Calculated properties

| crystal | space group | system | theory | remark | result | experimental value |
|---|---|---|---|---|---|---|
| Ge1 Hf3 O8 | P4/mmm | - | PBE | doubtful: the gap is so narrow that the bands may be crossed or inverted | calculated energy gap 0.1 eV | - |
| Cd3 Se4 Zn1 | Pm | - | LDA | - | frequency of the lowest Γ-point optical mode (negative values denote imaginary frequencies) 32.03 cm^-1 | - |
| Mn1 Mo1 Si2 | P21 | - | MACE-MPA-0 (machine-learned potential) | without LO-TO splitting | highest phonon wavenumber at q = 0 (without LO–TO splitting) 419 cm^-1 | - |
| Co7 Cu1 | P4/mmm | -1.5% biaxial strain in the (001) plane, other dimensions held | PBEsol | - | DOS near E_F (about ±0.2 eV) 1.107 states/eV per atom; spin polarization ratio near the Fermi energy -71.37 %; maximum spin magnetic moment on a single atom 1.625 μB | - |
| TiAg | P-6m2 | - | PBE | - | mean atomic volume 17 Å³ per atom | TiAg (P4/mmm): volume = 17.17 Å³/atom (diffraction) |
| hafnium titanate | Pmmm | +6.75% shear strain between [001] and [100] | PBEsol | - | strain energy E_s 16.56 meV per atom; τ 6.887 GPa | - |
| C3 Ge2 Si3 | Cmm2 | -1.5% biaxial strain in the (001) plane | PBE | - | calculated energy gap 0.0 eV | - |
| Ca2 Fe1 Mo1 O6 | P21/c | - | PBE+U | - | mean atomic volume 12 Å³ per atom | volume = 11.52 Å³/atom (diffraction) |
| magnesium carbodiimide | R-3m | - | PBE | - | formation energy per atom -0.6 eV atom⁻¹ | formation enthalpy = -61 kcal/mol (298 K) |
| Be4 Cd1 Se5 | I-4m2 | - | PET-OMat-S (machine-learned potential) | - | bulk elastic modulus 66 GPa | - |
| Ag3 Cu1 Pd2 Sn2 | Amm2 | on the lattice of Ag3CuNi2Sn2 | PBE | doubtful | DOS near E_F (about ±0.2 eV) 0.320 states/eV per atom | - |
| ullmannite (nickel antimonide sulfide) | - | +1.6% biaxial strain in the (001) plane | MACE-MPA-0 (machine-learned potential) | - | mean atomic volume 18 Å³ per atom | unstrained NiSbS (P213): volume = 16.95 Å³/atom (diffraction) |
| Al1 Ga1 In4 N10 Y4 | Pm | - | PET-MAD-S 1.6 (machine-learned potential) | - | mean atomic volume 13 Å³ per atom | - |
| niobium(III) nitride | P63mc | - | PET-MAD-S 1.6 (machine-learned potential) | - | total energy with respect to the NaCl-type structure 206.1 meV per atom | - |
| Ca3 Si8 Sr1 | C222 | -3.6% uniaxial strain along [010] | r2SCAN | - | unit cell dimension a 6.187 Å; length of lattice vector b 13.07 Å; lattice parameter c 6.197 Å; volumetric mass density 2.866 g/cm³; average distance from each atom to its closest neighbor 2.536 Å; d_min(Sr–first shell) 3.099 Å | - |
| L12 MnNi3 | Pm-3m | -0.75% biaxial strain in the (001) plane | MEAM (force field) | - | mean atomic volume 11 Å³ per atom | unstrained MnNi3 (Pm-3m): volume = 11.60 Å³/atom (diffraction) |
| Cs1 Lu1 O6 Ti2 | Amm2 | - | PBEsol | - | calculated energy gap 2.4 eV | - |
| Cd1 O6 Zn5 | P3m1 | at 12 GPa | PBE | - | unit cell dimension a 3.230 Å; lattice parameter c 16.01 Å; volumetric mass density 6.144 g/cm³; average distance from each atom to its closest neighbor 1.961 Å; d_min(Cd–first shell) 2.131 Å; longest Cd–neighbour distance in the first coordination sphere 2.172 Å | - |
| rock-salt lead monoselenide | Fm-3m | - | PW91 | without LO-TO splitting | highest phonon wavenumber at q = 0 (without LO–TO splitting) 41 cm^-1 | zone-centre TO phonon = 44 cm⁻¹ (NaCl type, 77 K) |
| 21R-carborundum | - | +0.8% biaxial strain in the (10-10) plane | PBEsol | - | lattice parameter c 53.32 Å; volumetric mass density 3.174 g/cm³; average distance from each atom to its closest neighbor 1.889 Å; d_min(C–first shell) 1.889 Å; longest C–neighbour distance in the first coordination sphere 1.907 Å; relative change in the (10-10) interplanar spacing -0.273 % | unstrained SiC (21R, R3m): a = 3.08, c = 52.89 Å; unstrained SiC (phase not stated): density = 3.211 g/cm³ (black abrasive grain, 98.7% SiC) |
| NaLaSn2O6 | Fm-3m | - | MACE-MPA-0+D3(BJ) (machine-learned potential) | - | frequency of the lowest Γ-point optical mode (negative values denote imaginary frequencies) -243.4 cm^-1 | - |
| germanium oxide | P42/mnm | on the lattice of TiO2 | MACE-MPA-0+D3(BJ) (machine-learned potential) | - | elastic stiffness constant C44 114.6 GPa; ν_H 0.173; isotropic aggregate V_P 6.965 km/s; polycrystalline transverse sound velocity 4.380 km/s; Debye temperature Θ_D from the average sound velocity 656.0 K | unstrained GeO2 (rutile structure, P42/mnm): C44 = 161.5 GPa (298 K); unstrained GeO2 (rutile, P42/mnm): longitudinal speed of sound = 8.56 km/s (293 K, Hill average of single-crystal elastic constants, ultrasonic pulse), transverse speed of sound = 4.9 km/s (298 K); unstrained GeO2 (tetragonal, P42/mnm): Poisson's ratio = 0.26 (isotropic average), Debye temperature = 870 K |
| Nb1 O5 Ta1 | P21/m | -2.4% uniaxial strain along [010] | PBE | - | calculated direct gap E_g,dir 2.828 eV | - |
| Hf1 Mg1 O7 Si2 | C2 | - | PBEsol | - | calculated energy gap 4.8 eV | - |